formula  space group  case  experimental value  theory  remark  result
InGa5P5Sb  P3m1  -  -  LDA  -  ΔEf -0.3 eV atom⁻¹
YScInN3  P3m1  -  -  r2SCAN  without LO-TO splitting  ω_max(Γ) 604 cm⁻¹
2H-copper aluminum oxide  -  -3.6% biaxial strain in the (0001) plane  unstrained CuAlO2 (P63/mmc): volume 9.99 Å³/atom (diffraction)  optB88-vdW  -  mean atomic volume 10 Å3/atom
ScGaAl2N4  Cm  -3% uniaxial strain along [010]  -  PBEsol  -  maximum first-shell bond length around scandium 2.082 Å; average lateral strain 0.807 %
TaPtS4  C2/m  at 4 GPa  -  PBE+D3(BJ)  -  mean atomic volume 18 Å3/atom
LiNb2AgO6  R32  on the lattice of LiOs2AgO6  -  SCAN  -  calculated direct gap Eg,dir 1.743 eV
LiAgIn2Se4  I-4  -  -  PBE0@PBE  -  calculated direct gap Eg,dir 2.377 eV
Zn6Se3TeS2  P2  -  -  HSE06@PBE  -  calculated direct gap Eg,dir 1.245 eV
L12 Fe3Pd  Pm-3m  at 3 GPa, started as P4/mmm  Fe3Pd (Pm-3m) at ambient pressure: volume 13.91 Å³/atom (diffraction)  PBE  -  mean atomic volume 13 Å3/atom
Ti4SSe7  -  two-dimensional (2D) nanosheet, on the lattice of Sn4SSe7  -  r2SCAN  -  EA 5.4 eV
FeCoPtNi  Pmmm  +1.6% biaxial strain in the (001) plane, other dimensions held  -  PW91  -  DOS near EF (about ±0.2 eV) 0.729 states/eV per atom; mean Fermi velocity ⟨vF⟩ 3.310 10⁵ m/s; electron spin polarization in an energy window around EF -53.06 %; maximum site-projected spin moment 2.967 Bohr magnetons; strain energy per atom 9.989 meV atom⁻¹; mean biaxial stress (tension positive) 7.126 GPa
Tm4Mn2FeC6  C2/m  -  -  PBE  -  ΔEf 0.2 eV atom⁻¹
Sr2HfSnO6  P4/mmm  -  -  PW91  -  calculated E_gap 2.5 eV
TiSnSSe3  -  sheet, +2% uniaxial strain along a shortest lattice vector  -  PBE  without LO-TO splitting  ω_max(Γ) 321 cm⁻¹
Rb4GeS4  P-43m  -4.5% biaxial strain in the (001) plane, other dimensions held  -  HSE06@PBE  -  calculated E_gap 3.7 eV
GdCo9Si4  I4/mcm  -  -  PBE+U  -  ΔEf -0.5 eV atom⁻¹
wurtzite ZnO  P63mc  +2% uniaxial strain along [1-100]  -  Tersoff (force field)  -  lowest zone-center optical phonon frequency (negative if imaginary) 146.9 cm⁻¹
TaAsO  C2/m  -  -  LDA  -  DOS near EF (about ±0.4 eV) 0.295 states/eV per atom
Na4CuPdF8  P-1  +1.6% biaxial strain in the (100) plane  -  MACE-MPA-0 (machine-learned potential)  -  strain energy per atom 1.128 meV atom⁻¹; mean biaxial stress (tension positive) 0.795 GPa
ZrTaNb2N4  P3m1  +1.2% biaxial strain in the (0001) plane  -  LDA  -  DOS near EF (about ±0.2 eV) 0.231 states/eV per atom; strain energy per atom 6.718 meV atom⁻¹; mean biaxial stress (tension positive) 8.388 GPa
InGaTe3  P6_3/mmc  -  -  PBE  without LO-TO splitting  ω_max(Γ) 196 cm⁻¹
Sb3Al2N2P3  R3m  at 2.5 GPa  -  PBEsol  -  mean atomic volume 20 Å3/atom
CuZn3  P6_3/mmc  -  -  SevenNet-0 (machine-learned potential)  -  mean atomic volume 14 Å3/atom
FeSi-type osmium monosilicide  P2_13  -  band gap 0.34 eV (cubic FeSi type, 300 K)  GW (G₀W₀@PBE)  -  calculated E_gap 0.8 eV
In3Cu5O4  P2  -  -  r2SCAN  -  lattice constant a 4.522 Å; unit-cell parameter b 7.268 Å; lattice constant c 6.077 Å; theoretical density 6.100 g/cc; average nearest-neighbour interatomic distance 1.954 Å; β (conventional cell) 98.18 °
Ge7SiC8  P3m1  -  -  rev-vdW-DF2  -  lattice constant a 2.989 Å; lattice constant c 26.69 Å; theoretical density 5.085 g/cc; average nearest-neighbour interatomic distance 1.891 Å; smallest first-neighbour distance of silicon 1.834 Å; maximum first-shell bond length around silicon 1.910 Å
B6N5P  Cm  +2.4% biaxial strain in the (001) plane, other dimensions held  -  GFN1-xTB (tight binding)  -  calculated direct gap Eg,dir 4.112 eV
Cu5Ni2Pt  Pm  at 6 GPa  -  MACE-MPA-0 (machine-learned potential)  -  mean atomic volume 12 Å3/atom
VGeO4  Cmmm  -  -  PBE  -  theoretical density 5.224 g/cc; average nearest-neighbour interatomic distance 1.916 Å; lattice constant a 6.409 Å; unit-cell parameter b 6.446 Å; lattice constant c 2.886 Å; avg. NN distance at the V site (6 neighbors) 1.939 Å
Sn7Si5  C2  -  -  PBEsol  -  polycrystalline transverse sound velocity 2.674 km s⁻¹; Debye temperature from elastic constants 291.0 K
magnesium diselenite (MgSe2O5)  C2/c  +2.4% uniaxial strain along [001]  -  PBEsol  -  lattice constant a 7.941 Å; unit-cell parameter b 10.62 Å; lattice constant c 5.708 Å; theoretical density 4.055 g/cc; average nearest-neighbour interatomic distance 1.756 Å; smallest first-neighbour distance of magnesium 2.077 Å
B1 magnesium sulfide  -  -  -  PW91  -  electron band mass 0.33 m₀